Calculated properties

Within PBE, vacancy-ordered double perovskite caesium hexachloroplumbate(IV) [Fm-3m, #225] is found to have a calculated band gap E<sub>g</sub> of 1.3 eV. The (110) surface of CsCl-type RbI [Pm-3m] (15.4 Å film) was studied in HSE06, where its calculated band gap E<sub>g</sub> equals 4.2 eV. As measured, bulk RbI (Fm-3m) has a band gap of 6.37 eV. Within HSE06@PBE, the (10-10) surface of w-BN [P63mc] (11.1 Å film) is found to have a calculated band gap E<sub>g</sub> of 5.3 eV. In the lab, bulk BN (hexagonal, P63/mmc) shows a band gap of 5.96 eV (indirect). Within LDA, the (110) TiNi<sub>2</sub>Al surface [Fm-3m, #225] (8.3 Å film) is found to have a calculated band gap E<sub>g</sub> of 0.0 eV. Measurements on bulk TiNi2Al (Heusler, Fm-3m) find a band gap of 0 eV (a metal, no gap). Within PBE+D3, a free-standing 2D crystal of h-gallium(II) telluride (1 layer) is found to have a calculated band gap E<sub>g</sub> of 1.4 eV. Measurements on GaTe (P63/mmc) find a smallest direct gap of 1.45 eV (film, optical transmission). Within HSE06@PBE, the (10-10) 2H-LiNbS<sub>2</sub> surface (5.8 Å film) (remark: doubtful: the step to a band edge, which was taken from another method's bands, may not hold here) is found to have a calculated band gap E<sub>g</sub> of 0.6 eV. Pt<sub>3</sub>NiSi<sub>4</sub> [Cmc2<sub>1</sub>, #36] was studied in PBEsol, where its calculated band gap E<sub>g</sub> equals 0.0 eV. ordered InP<sub>0.25</sub>As<sub>0.5</sub>Sb<sub>0.25</sub> [Pmm2, #25] was studied in HSE03, where its calculated band gap E<sub>g</sub> equals 0.0 eV. Within HSE06, wurtzite aluminium nitride is found to have a calculated band gap E<sub>g</sub> of 5.3 eV. In experiments on it, the band gap is 5.9 eV. the (11-20) K<sub>4</sub>ZnP<sub>2</sub> surface [R-3m, #166] (11.2 Å film) was studied in r²SCAN, where its calculated band gap E<sub>g</sub> equals 0.9 eV. InBiF<sub>4</sub> [P2<sub>1</sub>, #4] was studied in HSE06@PBE, where its calculated band gap E<sub>g</sub> equals 3.9 eV. the (110) manganese(II) pyrovanadate surface [C2/m, #12] (10.0 Å film) was studied in PBEsol, where its calculated band gap E<sub>g</sub> equals 0.4 eV. In the lab, bulk Mn2V2O7 (beta, monoclinic thortveitite-like, C2/m) shows a band gap of 1.75 eV (powder, UV-vis diffuse reflectance).